Calculated properties

NbOZr3 [Pm-3m] by r2SCAN -> volume per atom 18.1 Å³ per atom
AsTe [Fm-3m] by r²SCAN+rVV10 -> volume per atom 25.4 Å³ per atom
Li2S3Sn [C2/c] by r²SCAN+rVV10 -> volume per atom 18.0 Å³ per atom; vs measured: volume 18.06 Å³/atom (296 K, diffraction)
Er3Al5O12 [Ia-3d] by r²SCANh -> volume per atom 10.6 Å³ per atom; vs measured: volume 10.75 Å³/atom (295 K, diffraction)
In2P2Sr [P6_3/mmc] by HSE06 -> volume per atom 26.3 Å³ per atom; vs measured: volume 25.86 Å³/atom (90 K, diffraction)
AlTi2O5 [Cmcm] by r²SCAN+U -> volume per atom 10.9 Å³ per atom
MnO4Sb [P2_1/c] by r2SCAN -> volume per atom 10.9 Å³ per atom
Ca3Ge3Zn [Imm2] by r2SCAN -> volume per atom 23.7 Å³ per atom
C2Co3O10Se2 [C2/m] by r²SCAN+U -> volume per atom 12.3 Å³ per atom
CaLaCoNbO6 [Pc] by HSE06 -> volume per atom 12.3 Å³ per atom
Pd12Cu6Sb [R-3] by r²SCAN+rVV10 -> volume per atom 14.0 Å³ per atom
Sc2Ge3 [Immm] by r2SCAN -> volume per atom 18.9 Å³ per atom
In2SSn [I-42d] by r2SCAN -> volume per atom 31.1 Å³ per atom
Cs2MnTe2 [Ibam] by r2SCAN -> volume per atom 44.3 Å³ per atom; vs measured: volume 43.20 Å³/atom (diffraction)
SbTe4Y5 [I4/mmm] by r2SCAN -> volume per atom 29.6 Å³ per atom
OSc4 [Cmce] by r²SCAN+rVV10 -> volume per atom 19.2 Å³ per atom
Mo4O19Sr7 [C2/m] by HSE06 -> volume per atom 13.2 Å³ per atom
La2Co2Br [P-6m2] by r2SCAN -> volume per atom 24.9 Å³ per atom
AlCuHg2Te4 [Pmn2_1] by r²SCAN+rVV10 -> volume per atom 30.6 Å³ per atom
MgO4SnZn [Imma] by r²SCANh -> volume per atom 11.4 Å³ per atom
Ba2LaNi3O7 [Pmmm] by r2SCAN -> volume per atom 13.7 Å³ per atom
ZnGa3ON3 [P1] by HSE06 -> volume per atom 11.5 Å³ per atom
Al2AsP [R3m] by r2SCAN -> volume per atom 21.7 Å³ per atom
Ba2O6RuTl [Fm-3m] by r2SCAN -> volume per atom 14.5 Å³ per atom